| Formula | Space group | Case | Theory | Remark | Result | lab value |
|---|---|---|---|---|---|---|
| Sr2AlNbO6 | Fm-3m | +2.25% biaxial strain in the (111) plane | PET-OMat-S (machine-learned potential) | - | volume 13 Å³ per atom | - |
| Cu3LaAs2 | P-3m1 | - | WC | - | R(589 nm) 51.72 %; refractive index at 589 nm 3.710; imaginary refractive index (589 nm) 2.925; refractive index at 193 nm 1.925; imaginary refractive index (193 nm) 2.343 | - |
| Co4CO | Fdd2 | keeping the Co4CN lattice | r²SCAN | - | theoretical band gap 0.0 eV | - |
| Nb2Fe2In | P4/mbm | - | MACE-MPA-0 (machine-learned potential) | - | G_VRH 59.92 GPa; Young's modulus E in the Hill approximation 157.6 GPa; elastic constant C11 215.6 GPa; elastic constant C12 117.4 GPa; elastic constant C13 108.1 GPa; elastic constant C33 185.8 GPa | - |
| C4H8N2O4 | C2/m | under an applied pressure of 4 GPa | PBEsol+D3(BJ) | - | theoretical band gap 2.8 eV | - |
| Fr3Rb2AgSbP | R3m | keeping the Fr3K2AgSbP lattice | GGA-PBEsol | - | electron effective mass m* 0.15 m_0 | - |
| CaAg2Ge2 | I4/mmm | +1.5% biaxial strain in the (001) plane | PET-OMAD-S (machine-learned potential) | - | volume 20 Å³ per atom | unstrained CaAg2Ge2 (I4/mmm): volume = 20.49 Å³/atom (diffraction) |
| FeCoAl2 | P4/mmm | - | SevenNet-0 (machine-learned potential) | - | ΔEf -0.5 eV per atom | - |
| C8H8I4 | P21/c | - | HSE06+D3(BJ) | - | theoretical smallest valence-to-conduction band gap at the same k-point 3.543 eV; directional harmonic mean hole mass ⟨1/mh*⟩⁻¹ 1.181 m_0 | - |
| SrPd2AsP3 | Imm2 | ε_biax = +1.6% in the (010) plane | DFT-LDA | - | volume 20 Å³ per atom | - |
| Ta2In2O2BrCl7 | P1 | - | r2SCAN+rVV10 | - | directional harmonic mean hole mass ⟨1/mh*⟩⁻¹ 0.629 m_0 | - |
| titanium carbide | P6_3/mmc | under an applied pressure of 8 GPa | MEAM (force field) | - | volume 11 Å³ per atom | TiC (Fm-3m) at ambient pressure: volume = 10.13 Å³/atom (diffraction) |
| Cu2FeAl | Fm-3m | - | PET-OMat-S (machine-learned potential) | not the ground state; without LO-TO splitting | top zone-centre optical mode 285 1/cm | - |
| Ga2F3 | C2/m | under an applied pressure of 8 GPa | PBEsol0 | - | theoretical smallest valence-to-conduction band gap at the same k-point 4.231 eV | - |
| IrNi3Cu4 | I4/mmm | at 15 GPa | GGA-PBEsol | - | magnetization M 0.2 Bohr magnetons per atom | - |
| MnCu4In | F-43m | parallel (FM) spin order | DFT-LDA | - | D(E) averaged from about 0.4 eV below to about 0.4 eV above EF 0.427 states/eV per atom; spin polarisation in the vicinity of the Fermi level -9.45 %; largest local magnetic moment (spin contribution) 3.577 Bohr magnetons | MnCu4In (P63mc): ordered moment = 4.5 μB (for Mn, at 22 K, by neutron diffraction) |
| NaBeAs | P6_3/mmc | ε_biax = -2% in the (10-10) plane | GGA-PBEsol | - | lowest Γ-point phonon frequency excluding acoustic modes (imaginary reported as negative) 70.85 1/cm; ε∞ (isotropic average) 8.455; long-wavelength index of refraction (isotropic average) 2.908 | - |
| ScInPbI6 | P312 | - | WC | - | theoretical band gap 1.7 eV | - |
| BeZn2Se2Te | P3m1 | - | GGA-PBEsol | - | directional harmonic mean hole mass ⟨1/mh*⟩⁻¹ 0.294 m_0 | - |
| FrRb2SbTe4 | I-42m | - | r²SCAN | - | directional harmonic mean hole mass ⟨1/mh*⟩⁻¹ 1.212 m_0 | - |
| CuInSnTeSe3 | P1 | -2.4% uniaxial strain along [010] | r²SCAN | - | theoretical band gap 0.5 eV | - |
| BaCa2Zn11 | Immm | [001]–[100] shear strain: +1.12% | HSE | - | D(E) averaged from about 0.4 eV below to about 0.4 eV above EF 0.301 states/eV per atom; E_strained − E_unstrained 0.168 meV atom⁻¹; σ_shear 0.245 GPa | - |
| RbNa2AgO2 | I4/mmm | - | GGA-PBEsol | - | volume 18 Å³ per atom | - |
| SbGaO3 | R3m | - | vdW-DF3-opt1 | - | electron effective mass m* 0.34 m_0 | - |